First-principles data

intermetallic ScRuZn5 (P4/mmm) was studied in PET-OMat-S (machine-learned potential) (remark: without LO-TO splitting), where its highest-frequency Γ mode without LO–TO splitting equals 247 cm-1. AuPdSrAsSb (P4/nmm) was studied in vdW-DF, where its D(E) averaged from about 0.2 eV below to about 0.2 eV above EF equals 0.354 states/eV per atom. Within DFT-LDA, Y3Si2C2 (I4/mmm) is found to have an average volume per atom of 17.0 Å³/atom. intermetallic Ir3AgCu2 (P3m1) ((10-10) biaxial strain, ε = -0.5%) was studied in r2SCAN meta-GGA, where its average volume per atom equals 13.9 Å³/atom. intermetallic CoTi3Cu4 (P4mm) ([110]–[001] shear strain: +1.8%) was studied in DFT (PBEsol), where its optical reflectance for 589 nm light equals 62.76 %, its refractive index n (λ = 589 nm) equals 2.672, its k (589 nm) equals 3.901, its refractive index n (λ = 193 nm) equals 1.069 and its k (193 nm) equals 1.989. intermetallic Hf5Mn4Fe (P4/mmm) was studied in DFT-LDA (remark: doubtful), where its second-order elastic constant C44 equals 57.23 GPa, its isotropic Poisson ratio (VRH) equals 0.327, its longitudinal wave velocity of the polycrystalline aggregate equals 4.707 km s⁻¹, its polycrystalline transverse sound velocity equals 2.385 km s⁻¹ and its Debye temperature from elastic constants equals 325.6 K. Within B1WC, ordered Hg0.2Mg0.4Zn0.4S0.2Te0.8 (P1) (in the unit cell of HgZn2Cd2STe4) is found to have a computed band-gap energy of 1.78 eV. Ti2CoNi2Si4 (P-3m1) was studied in DFT-LDA, where its ΔHf equals -0.64 eV atom⁻¹. FePSe (P21/c) (under uniaxial strain of +0.75% in the [001] direction) was studied in DFT (PBEsol), where its average volume per atom equals 14.2 Å³/atom. Within optPBE-vdW, intermetallic Pt4Mn5 (I4/mmm) (in the unit cell of Pt4Ni5) (remark: doubtful) is found to have a net magnetization of 0.59 μ_B/atom. CCl3F (Pnma) was studied in HSE06+D3(BJ), where its computed band-gap energy equals 6.48 eV. intermetallic La10Ag8ZnCu (I4/mmm) was studied in r2SCAN+SOC (remark: doubtful: it includes the strain energy of another functional's geometry), where its ΔHf equals -0.26 eV atom⁻¹. Within HSE06 hybrid DFT, Zr2NbMo3 (R-3m) is found to have a B0 of 192 GPa. cobalt germanide (CoGe2) (C2/m) was studied in PET-OMat-S (machine-learned potential), where its average volume per atom equals 14.8 Å³/atom. Within r2SCAN meta-GGA, scandium sulfide (Sc3S) (Cmcm) (uniaxially strained by +3% along [010], zero transverse strain) is found to have a mean NN distance of 2.685 Å, a shortest Sc nearest-neighbour distance of 2.676 Å and a longest Sc bond length in the first coordination shell of 2.809 Å. ordered Zn0.2Hg0.8S0.4Se0.6 (Imm2) was studied in PET-MAD-S 1.6 (machine-learned potential), where its B0 equals 52 GPa. Within HSE06 hybrid DFT, Ca2PdGa3Al4 (P-4m2) is found to have a B0 of 69 GPa. When unstrained Zn3V2O8 (Cmce) is measured, the band gap is 2.96 eV (powder, UV-vis absorption edge with integrating sphere). Within HSE06 hybrid DFT, zinc vanadium oxide (Zn3V2O8) (R-3m) ((0001) biaxial strain, ε = +2%) is found to have a computed band-gap energy of 4.56 eV. CuCdAlS3 (Cm) was studied in RPA@r2SCAN, where its ΔHf equals -1.00 eV atom⁻¹. Within DFT (PBEsol), bismuth manganese fluoride (BiMn2F9) (P-3m1) is found to have a net magnetization of 0.67 μ_B/atom. Within PET-OMat-S (machine-learned potential), intermetallic Y3PdAg2 (P4/mmm) is found to have an average volume per atom of 23.3 Å³/atom. Within DFT-LDA, C28H20N2O4 (C2/c) is found to have a computed direct gap Eg,dir of 1.241 eV. WTi2Mo2C5 (R3m) (-3.6% biaxial strain in the (0001) plane) was studied in MS0, where its D(E) averaged from about 0.2 eV below to about 0.2 eV above EF equals 0.396 states/eV per atom. B6PAs3Sb2 (P3m1) was studied in r2SCAN meta-GGA, where its ΔHf equals 0.07 eV atom⁻¹.